DFT results

Formula; Symmetry; Case; Functional; Remark; Result; measured
PdSeS; P2₁/c; -; HSE06; -; "calculated widest gap near the Fermi level 0.430 eV; calculated gap between filled and empty levels 0.430 eV"; PdSeS (alloy, Pbca): band gap = 0.65 eV
AlGaNAs; P3m1; -; RPBE; -; density of states within about 0.4 eV of the Fermi level 0.084 states/eV per atom; -
Sn₂AuPd₂Ag; P3̄m1; Hg_Au center, site fraction 1/6; PBEsol; -; density of states within about 0.4 eV of the Fermi level 0.307 states/eV per atom; -
VIr3; I4/mmm; (100) surface, 3.8 Å film; r2SCAN; doubtful; density of states within about 0.2 eV of the Fermi level 1.013 states/eV per atom; -
Ga2PAs; P3m1; -; HSE06@PBE; -; calculated band gap 1.42 eV; GaP0.5As0.5 (alloy, F-43m): band gap = 2.05 eV
ScInN2; P3m1; -; MACE-MPA-0+D3(BJ) (machine-learned potential); -; volume 14.8 Å³ per atom; -
Al₂Zn; Immm; Ge_Al center, site fraction 1/18; RPBE; -; density of states within about 0.4 eV of the Fermi level 0.338 states/eV per atom; -
Ag4GeCS6; Cm; (010) surface, 11.8 Å film; PBE; -; electron affinity 4.74 eV; -
Zn₅MgS₂Se₃Te; Pm; -; PBEsol; -; "hole mass (harmonic mean over directions) 0.308 m_e; energy of mixing from Zn6S2Se3Te and Mg6S2Se3Te in the Pm structure 16.83 meV/atom"; -
ordered Ta₀.₅Nb₀.₅Al₃(010); C2/m; film thickness 3.9 Å; PBE; -; surface energy 1.99 J/m²; -
alpha-trisilicon tetranitride; P31c; O_N center (site 2 of 4), site fraction 1/16; revPBE; doubtful; "net spin moment of the cell 0.391 μB; largest spin moment on one atom 0.056 μB"; -
t-hafnium(IV) oxide(101); -; film thickness 11.9 Å; PBE; -; surface energy 1.10 J/m²; -
Hf3TiO8; I-42m; -; PBEsol; -; static dielectric constant 46.6; -
ordered Hf₀.₅Ti₀.₅N; P6̄m2; Sn_Ti center, site fraction 1/9; PBEsol; -; density of states within about 0.4 eV of the Fermi level 0.320 states/eV per atom; -
PbSr₂Cs₃Cl₉; P3̄m1; -; r2SCAN+D3(BJ); doubtful: it includes the strain energy of another functional's geometry; formation energy -2.37 eV per atom; -
NbTiGe₂Si₂; C2; -; PET-OMat-S (machine-learned potential); -; volume 15.4 Å³ per atom; -
ordered GaTe₀.₅Se₀.₅; -; 2D sheet; LAK; doubtful; ionization potential 5.70 eV; -
cubic zirconium(III) nitride(110); -; film thickness 9.8 Å; PBEsol; -; density of states within about 0.2 eV of the Fermi level 0.361 states/eV per atom; -
MnC₂O₆; P2₁/c; 2D sheet, 1L; PET-OMat-S+D3(BJ) (machine-learned potential); -; cleavage energy 0.10 J/m²; -
ordered GaP₀.₄As₀.₆(112̄0); R3m; film thickness 5.9 Å; r2SCAN; -; electron affinity 4.83 eV; -
calcite-type AlBO3; -; Zn substitutional on B, 1 in 8; r2SCAN; -; "calculated widest gap near the Fermi level 6.188 eV; calculated gap between filled and empty levels 0.000 eV"; -
Nb₂ZrHfO₈; P4̄m2; H_O center (site 1 of 4), 12.5% H doping; PBE; -; density of states within about 0.4 eV of the Fermi level 0.505 states/eV per atom; -
GaAlIn₁₀Te₁₂; -; 2D sheet; PBEsol; -; mean electron effective mass 0.21 electron masses; -
ordered In₀.₅Ga₁.₅O₃; R3; -; r2SCAN; -; "shear modulus (Hill average) 89.33 GPa; Young's modulus (Hill average) 234.9 GPa; elastic constant C11 373.9 GPa; elastic constant C12 178.0 GPa; elastic constant C13 125.5 GPa; elastic constant C33 316.9 GPa"; -
HgLiNa; P6̄m2; Cu_Li center, site fraction 1/12; PBE; doubtful; substitution energy 0.59 eV; -
ordered Al₀.₅In₀.₅Se; P1; -; HSEsol; -; calculated band gap 2.11 eV; -
PdNiSi2; P21/m; -; PBEsol; -; shortest distance between two atoms 2.268 Å; -
ordered TiSe₀.₅S₀.₅; Imm2; -; r2SCAN; -; "lattice constant a 3.344 Å; lattice constant b 6.611 Å; lattice constant c 5.795 Å"; -
Cu₅Mg₃; C222; V_Cu⁰ center (site 2 of 4), cell size N_atoms = 32; PBEsol; -; density of states within about 0.4 eV of the Fermi level 0.306 states/eV per atom; -
MoW₂Nb₂(100); C2/m; film thickness 6.6 Å; PBE; -; surface energy 3.49 J/m²; -
Ge2SbGaTe5; P3m1; Si substituting for Sb, 1 in 4; rev-vdW-DF2; -; density of states within about 0.4 eV of the Fermi level 0.353 states/eV per atom; -
Fe₃Th; R3̄m; -; PET-OMat-S (machine-learned potential); -; volume 15.8 Å³ per atom; volume = 16.27 Å³/atom (diffraction)